r2SCAN+rVV10 run on YO(OH) (Pmn21) finished: theoretical density = 4.42 g/cm³, energy above the lowest-energy combination of other phases = 46 meV/atom, cohesive energy per atom = 5.96 eV per atom
DFT (r2SCAN) run on Be2PdS3 (P-4m2) finished: volume = 15.9 Å³/atom
DFT (r2SCAN) run on TaW2N2 (P63/mmc) finished: theoretical density = 16.54 g/cm³, energy above the lowest-energy combination of other phases = 77 meV/atom, cohesive energy per atom = 7.36 eV per atom, N(EF) = 0.34 per eV per atom
DFT (r2SCAN) run on tetragonal NaLuF4 (I41/amd) finished: theoretical density = 6.02 g/cm³, energy above the lowest-energy combination of other phases = 19 meV/atom, cohesive energy per atom = 5.40 eV per atom
hybrid DFT (HSE06) run on RbBF4 (I-4) finished: calculated lowest direct bandgap = 9.98 eV, theoretical density = 2.90 g/cm³
r2SCAN linear response, Monte Carlo run on CsFeO2 (Ima2) finished: antiferromagnetic ordering temperature T_N from linear-response exchange parameters = 1055 K
DFT (r2SCAN) run on orthorhombic Hf3Co2Ni2Si4 (Imm2) finished: bulk modulus = 194 GPa
r2SCAN+U run on Mn5O8 (Imm2) (remark: the magnetic order is undecided) finished: largest site-resolved magnetic moment = 4.01 Bohr magnetons, magnetization = 0.71 T, magnetic energy difference ΔE = E_other − EFM (lowest-energy other order) = -7 meV per magnetic atom [observed: Mn5O8 (C2/m): ordered moment = 3.8 μB (for Mn, give or take 0.2, the largest of three sites, at 9 K, by neutron diffraction, on a powder)]
DFT (r2SCAN) run on IrBe2 (P-62m) finished: volume = 10.0 Å³/atom
DFT (r2SCAN) run on hexagonal Gd3Ir2In3Bi (P-6) finished: largest site-resolved magnetic moment = 7.10 Bohr magnetons, magnetization = 1.20 T, abs(P(EF)) = 11 %, magnetic energy difference ΔE = E_other − EFM (lowest-energy other order) = 1 meV per magnetic atom
r2SCAN+U run on monoclinic CsCoO2 (C2) finished: ΔHf = -1.38 eV per atom
r2SCAN+U+rVV10 run on Mn4NCl5 (I-4) finished: volume = 24.1 Å³/atom
hybrid DFT (HSE06) run on orthorhombic Tl2CdSnS4 (Pmma) finished: calculated band gap Eg = 0.54 eV
DFT (r2SCAN) run on monoclinic KMn4AsSe3 (Pm) finished: largest site-resolved magnetic moment = 4.18 Bohr magnetons, magnetization = 0.00 T, magnetic energy difference ΔE = E_other − EFM (lowest-energy other order) = -262 meV per magnetic atom
DFT (r2SCAN) run on tetragonal CaGa2Ge2 (I4/mmm) finished: net magnetic moment μ = 0.00 μB per atom
DFT (r2SCAN) run on hexagonal Be3AlC2 (P63/mmc) finished: theoretical density = 2.60 g/cm³, cohesive energy per atom = 5.27 eV per atom
DFT (r2SCAN) run on cubic SrCa (Fd-3m) finished: volume = 49.1 Å³/atom
DFT (PBE) run on monoclinic CsScCr2S5 (C2/m) finished: volume = 21.3 Å³/atom
r2SCAN+rVV10 run on trigonal BaAg2Te2 (P-3m1) finished: net magnetic moment μ = 0.00 μB per atom
PBEsol+DMFT at 600 K with a fixed double counting run on tetragonal NiCoSe2 (P4/nmm), double counting: fixed, kelvin: 600 finished: share of the density of states projected onto magnetic ions at the poorer gap edge in dynamical mean-field theory (0 if there is no gap or a wide band sets it) = 0.0 %
DFT (r2SCAN) run on CaO2 (P-1), no spin finished: theoretical density = 3.20 g/cm³, cohesive energy per atom = 4.73 eV per atom [observed: CaO2 (I4/mmm): density = 3.23 g/cm³]
DFT (PBEsol) run on hexagonal SrCaCuH6 (P63mc) finished: ΔHf = -0.35 eV per atom
r2SCAN+rVV10 run on orthorhombic ClOF3 (P212121) finished: net magnetic moment μ = 0.00 μB per atom
DFT (r2SCAN) run on rhombohedral KCuMn2F6 (R32) finished: largest altermagnetic band splitting = 0.02 eV, energy gain of the most stable altermagnetic configuration over the lowest non-altermagnetic one = 11.2 meV per magnetic atom